Calculated properties

Crystal & Symmetry & Functional & Remark & Result & experiment \\
\hline
rock salt EuTe & - & PBE+D3 & the same as without the splitting, since it is a metal in PBE+D3 & highest phonon at Γ with LO-TO splitting 122 cm⁻¹ & EuTe (phase not stated): zone-centre LO phonon 145 cm⁻¹ (1.8 K, resonant Raman scattering) \\
perovskite NdScO$_3$ & - & rev-vdW-DF2 & - & bulk modulus 168 GPa & - \\
rock salt GeTe & - & BLYP & - & volume 29.8 Å³ per atom & volume 26.81 Å³/atom (diffraction) \\
β-Ga$_2$O$_3$ & C2/m & HSE & - & energy of formation -1.94 eV per atom & formation enthalpy -259.9 kcal/mol (298 K) \\